crystal	space group	case	theory	result	lab value
B$_4$Fe$_3$Mn	Pm, #6	-	r2SCAN	cell volume per atom 8 Å³ per atom	-
CsF$_{40}$In$_6$N$_2$O$_4$RbSc$_6$	Pm, #6	-	r2SCAN	modulus of elasticity in shear 30 GPa; E 73 GPa	-
HgMoS$_2$	R3m, #160	-	r2SCAN+rVV10	theoretical density 7.45 g/cc; formation energy with respect to competing phases 23 meV/atom; atomisation energy per atom 3.95 eV atom⁻¹	-
Ag$_2$S$_4$SiZn	P1, #1	-	HSE06 with spin-orbit coupling	theoretical VBM–CBM gap 3.0 eV	Ag2S4SiZn (monoclinic, Pc): band gap 3.28 eV (direct)
Mg$_9$O$_{25}$V$_{16}$	C2/m, #12	-	r2SCAN+U	largest atomic magnetic moment 2.20 μB; saturation magnetization 0.00 T; FM stabilisation energy against the most favourable competing order -275 meV per magnetic atom	-
InMoN$_2$	P6$_3$/mmc, #194	-	r2SCAN	formation energy from the elements -0.2 eV atom⁻¹	-
Pt2Ga3Si	Pn-3m	(111) surface	r2SCAN	surface energy per unit area 1.0 J m-2	-
Al$_2$Mn$_5$Si$_3$	P4/mmm, #123	-	r2SCAN	largest atomic magnetic moment 3.45 μB; saturation magnetization 0.00 T; Fermi-level spin polarization magnitude 0.00 %; FM stabilisation energy against the most favourable competing order -78 meV per magnetic atom	-
Ruddlesden–Popper Fe$_2$O$_7$SrTb$_2$	-	-	r2SCAN+U+rVV10	cell volume per atom 12 Å³ per atom	volume 12.42 Å³/atom (diffraction)
Cs$_2$O	Fm-3m, #225	-	HSE06	theoretical smallest direct gap 2.96 eV	Cs2O (R-3m): smallest direct gap 2.2 eV (powder, 4.2 K, optical absorption)
Cu$_2$HfO$_3$	C2, #5	-	r2SCAN	theoretical density 8.16 g/cc; formation energy with respect to competing phases 88 meV/atom; atomisation energy per atom 5.85 eV atom⁻¹	-
BaVSe4	P31c	no spin	r2SCAN	theoretical density 5.36 g/cc; atomisation energy per atom 4.02 eV atom⁻¹; electronic DOS g(E$_F$) 0.775 per eV per atom	-